La3ZnCd2 (P4/mmm) by DFT (PBEsol) (remark: without LO-TO splitting) → maximum zone-center phonon frequency (no LO-TO splitting) 119 cm⁻¹
strontium molybdate(VI) (SrMoO4) (Cmcm) by r2SCAN meta-GGA (remark: without LO-TO splitting) → maximum zone-center phonon frequency (no LO-TO splitting) 919 cm⁻¹ [measured: SrMoO4 (I41/a): highest zone-centre phonon 887 cm⁻¹ (powder, Raman)]
F6InZn (R-3) by PET-MAD-S 1.6 (machine-learned potential) (remark: without LO-TO splitting) → maximum zone-center phonon frequency (no LO-TO splitting) 529 cm⁻¹
PtSiTa (P63mc) by PET-OMat-S (machine-learned potential) (remark: without LO-TO splitting) → maximum zone-center phonon frequency (no LO-TO splitting) 310 cm⁻¹
dithallium selenide (Tl2Se) (P-3m1), same cell size and shape as In2Se by HSE06 hybrid DFT (remark: without LO-TO splitting) → maximum zone-center phonon frequency (no LO-TO splitting) 116 cm⁻¹
hexagonal delafossite CuO2Sc, pressurized to 2.5 GPa by r2SCAN meta-GGA (remark: without LO-TO splitting) → maximum zone-center phonon frequency (no LO-TO splitting) 764 cm⁻¹
AgPdSn2 (P4/mmm) by DFT (PBEsol) (remark: without LO-TO splitting) → maximum zone-center phonon frequency (no LO-TO splitting) 127 cm⁻¹
ordered ZrS1.5Te0.5 (Pmn21) by r2SCAN+rVV10 (remark: without LO-TO splitting) → maximum zone-center phonon frequency (no LO-TO splitting) 325 cm⁻¹
L12 CoNi3 (Pm-3m), (001) plane strained biaxially by +0.8% by HSE06 hybrid DFT (remark: doubtful: the cells may be in different spin or electronic states, so their differences needn't come from the stated change; without LO-TO splitting) → maximum zone-center phonon frequency (no LO-TO splitting) 300 cm⁻¹
Ga2In2P3Sb (Cmm2) by r2SCAN meta-GGA (remark: without LO-TO splitting) → maximum zone-center phonon frequency (no LO-TO splitting) 326 cm⁻¹
Hf2S2Se4Zr (C2/m), (001) plane strained biaxially by -3% by PET-OMat-S+D3(BJ) (machine-learned potential) (remark: without LO-TO splitting) → maximum zone-center phonon frequency (no LO-TO splitting) 317 cm⁻¹
MoNi5 (Cmmm), at 4 GPa by EAM (force field) (remark: without LO-TO splitting) → maximum zone-center phonon frequency (no LO-TO splitting) 325 cm⁻¹
Pt2ScZn3 (P6/mmm) by DFT (PBEsol) (remark: without LO-TO splitting) → maximum zone-center phonon frequency (no LO-TO splitting) 296 cm⁻¹
HfSH2 (Pmn21), on the lattice of HfSeH2 by r2SCAN meta-GGA (remark: without LO-TO splitting) → maximum zone-center phonon frequency (no LO-TO splitting) 1421 cm⁻¹
Co4NbV3 (I4/mmm) by HSEsol (remark: without LO-TO splitting) → maximum zone-center phonon frequency (no LO-TO splitting) 337 cm⁻¹
Ge3SeSnTe3 (P4/mmm) by r2SCAN meta-GGA (remark: without LO-TO splitting) → maximum zone-center phonon frequency (no LO-TO splitting) 139 cm⁻¹
ordered Cd0.8Zn0.2Te (R3m) by DFT (PBEsol) (remark: without LO-TO splitting) → maximum zone-center phonon frequency (no LO-TO splitting) 182 cm⁻¹
AuAs (Cmcm) by DFT (PBEsol) (remark: without LO-TO splitting) → maximum zone-center phonon frequency (no LO-TO splitting) 184 cm⁻¹
Be5MgS2Te4 (P3m1) by CHGNet 0.3.0+D3(BJ) (machine-learned potential) (remark: without LO-TO splitting) → maximum zone-center phonon frequency (no LO-TO splitting) 676 cm⁻¹
CdO2S2Zn3 (C2), (001) plane strained biaxially by +2% by r2SCAN meta-GGA (remark: without LO-TO splitting) → maximum zone-center phonon frequency (no LO-TO splitting) 457 cm⁻¹
I4MgRb2 (I4/mmm) by r2SCAN meta-GGA (remark: without LO-TO splitting) → maximum zone-center phonon frequency (no LO-TO splitting) 172 cm⁻¹
AgAu2Sn (Pm) by MACE-MPA-0 (machine-learned potential) (remark: doubtful; without LO-TO splitting) → maximum zone-center phonon frequency (no LO-TO splitting) 132 cm⁻¹
GeSbZr (P4/nmm), [001] axis strained uniaxially by +1% by SevenNet-l3i5 (machine-learned potential) (remark: without LO-TO splitting) → maximum zone-center phonon frequency (no LO-TO splitting) 170 cm⁻¹
AlCu (P6/mmm) by DFT (PBEsol) (remark: without LO-TO splitting) → maximum zone-center phonon frequency (no LO-TO splitting) 358 cm⁻¹
Al6CuIr2 (P-3m1) by PET-OMAD-S (machine-learned potential) (remark: without LO-TO splitting) → maximum zone-center phonon frequency (no LO-TO splitting) 311 cm⁻¹
AgBaGe3 (I4mm) by PET-OMAD-S (machine-learned potential) (remark: without LO-TO splitting) → maximum zone-center phonon frequency (no LO-TO splitting) 194 cm⁻¹
beta-NOTa by r2SCAN meta-GGA (remark: without LO-TO splitting) → maximum zone-center phonon frequency (no LO-TO splitting) 845 cm⁻¹ [measured: highest zone-centre phonon 835 cm⁻¹ (powder, Raman at ambient conditions)]
AuPdSi2Sr (I-4m2), [110] axis strained uniaxially by -1.2% by MACE-MPA-0 (machine-learned potential) (remark: without LO-TO splitting) → maximum zone-center phonon frequency (no LO-TO splitting) 315 cm⁻¹
YCu2Al3 (P6/mmm), +4.5% shear strain between [0001] and [11-20] by HSE06 hybrid DFT (remark: without LO-TO splitting) → maximum zone-center phonon frequency (no LO-TO splitting) 459 cm⁻¹
NiRh4 (Immm) by MACE-MPA-0 (machine-learned potential) (remark: without LO-TO splitting) → maximum zone-center phonon frequency (no LO-TO splitting) 198 cm⁻¹
strontium titanium trioxide (SrTiO3) (P21/m) by r2SCAN meta-GGA (remark: without LO-TO splitting) → maximum zone-center phonon frequency (no LO-TO splitting) 842 cm⁻¹ [measured: SrTiO3 (cubic perovskite, Pm-3m): highest zone-centre phonon 544 cm⁻¹ (single crystal, 300 K, infrared ellipsometry)]
TaTiW2 (Fm-3m) by DFT (PBEsol) (remark: without LO-TO splitting) → maximum zone-center phonon frequency (no LO-TO splitting) 268 cm⁻¹